Simulation summary

compound, space group, system, experiment, functional, remark, result
Ag2SiSeTe2, "Cmc2_1, no. 36", -, -, r²SCAN, -, calculated lowest direct bandgap 0.985 eV
Sb2S2Te, R-3m, "sheet, 3 layers", -, r2SCAN+D3(BJ), -, calculated lowest direct bandgap 1.091 eV
ordered W0.5Mo0.5S1.5Se0.5, "Cm, no. 8", "ultrathin sheet, number of layers: 2", -, HSE06+D3(BJ), -, calculated lowest direct bandgap 1.633 eV
CdZn4SeTe4, Imm2, "(100) surface, 4.3 Å film", -, HSE, -, calculated lowest direct bandgap 3.118 eV
(10-10) alpha-uranium(VI) oxide surface, "P-3m1, no. 164", 13.0 Å thick layer, bulk UO3 (P21): band gap 2.17 eV (experimental value quoted from Idriss), N12-SX, -, calculated lowest direct bandgap 3.709 eV
(110) K3NbSe2Te2 surface, "Fmm2, no. 42", 8.1 Å thick layer, -, r2SCAN+D3(BJ), -, calculated lowest direct bandgap 1.825 eV
(11-20) MgCuAs surface, "P3m1, no. 156", 4.1 Å thick layer, -, GGA-PBEsol, -, calculated lowest direct bandgap 0.651 eV
(110) NaPbIrH6 surface, "F-43m, no. 216", 5.2 Å thick layer, -, HSE, -, calculated lowest direct bandgap 2.950 eV
(010) La2YIn3Te6 surface, "C2/m, no. 12", 20.0 Å thick layer, -, HSE, -, calculated lowest direct bandgap 1.044 eV
MgHgSe2, Pna21, "(100) surface, 11.1 Å film", -, TM, -, calculated lowest direct bandgap 1.525 eV
wurtzite MgS, P63mc, "(11-20) surface, 10.1 Å film", -, HSE, -, calculated lowest direct bandgap 4.513 eV
pucherite (BVO), -, "(010) face, 5.9 Å thick layer", -, r²SCAN, -, calculated lowest direct bandgap 3.135 eV
potassium lanthanum sulfide (KLaS2), "R-3m, no. 166", "(11-20) face, 8.5 Å thick layer", -, HSE, -, calculated lowest direct bandgap 3.494 eV
Ga4AlAs5, I-4, "(100) surface, 18.0 Å film", "Al0.2Ga0.8As (alloy, F-43m): band gap 1.7 eV (film, host layers of quantum well solar cell)", HSE, -, calculated lowest direct bandgap 1.649 eV
InGaS2Se, Cmc21, "sheet, 3 layers", -, HSEsol, doubtful: the cell may not be fully relaxed, calculated lowest direct bandgap 2.634 eV
Na3Ba3As2Bi, P-62m, "(10-10) surface, 14.2 Å film", -, HSE, -, calculated lowest direct bandgap 0.723 eV
CsPbCl2Br, "P4/mbm, no. 127", -, "CsPbCl2Br (alloy, Pnma): band gap 2.88 eV", GGA-PBEsol, -, calculated lowest direct bandgap 1.791 eV
(11-20) ordered GaP0.5Sb0.5 surface, "P3m1, no. 156", 4.1 Å thick layer, -, HSE12+SOC, -, calculated lowest direct bandgap 2.443 eV
(100) ordered Si0.5Ge0.5 surface, "Pnnm, no. 58", H-terminated 11.1 Å slab, -, GLLB-SC, -, calculated lowest direct bandgap 1.838 eV
BaWN3, C2/m, "(010) surface, 7.7 Å film", -, HSE, -, calculated lowest direct bandgap 1.864 eV
BiAsTe3, "P2_1/m, no. 11", -, -, HSE, -, calculated lowest direct bandgap 1.075 eV; directional harmonic mean hole mass ⟨1/mh*⟩⁻¹ 0.468 m₀
BaSrCa2Sb2O, "I4mm, no. 107", -, -, GGA-PBEsol, -, calculated lowest direct bandgap 0.531 eV
(10-10) MgZrSb2 surface, "P-3m1, no. 164", 7.1 Å thick layer, -, r²SCAN, doubtful: the gap is so narrow that the bands may be crossed or inverted, calculated lowest direct bandgap 0.440 eV
Zn3SeTe2, Cc, "(010) surface, 18.8 Å film", -, GAM, -, calculated lowest direct bandgap 1.518 eV
ZrCuGaSe3, "Cmcm, no. 63", -, -, HSE, -, calculated lowest direct bandgap 0.988 eV
AgGaP2S6, "C2, no. 5", "ultrathin sheet, number of layers: 1", -, r2SCAN+D3(BJ), -, calculated lowest direct bandgap 1.909 eV
LuH2Br, "R-3m, no. 166", "ultrathin sheet, number of layers: 1", -, HSE06+D3, -, calculated lowest direct bandgap 2.808 eV
(010) RbAu2PSe4 surface, "I222, no. 23", 8.0 Å thick layer, -, HSE, -, calculated lowest direct bandgap 2.949 eV
(010) Ba2Bi2O2Te3 surface, "C2/m, no. 12", 4.3 Å thick layer, -, HSE, -, calculated lowest direct bandgap 2.490 eV
LaAt3, "Cmcm, no. 63", "ultrathin sheet, number of layers: 2", -, HSE06+D3(BJ), -, calculated lowest direct bandgap 2.381 eV; directional harmonic mean hole mass ⟨1/mh*⟩⁻¹ 0.373 m₀
Cs2ThH2S4, P-1, "(110) surface, 9.8 Å film", -, HSE, -, calculated lowest direct bandgap 3.607 eV
(010) Y2Cu2O5 surface, "C2/m, no. 12", 3.9 Å thick layer, -, HSE, -, calculated lowest direct bandgap 0.531 eV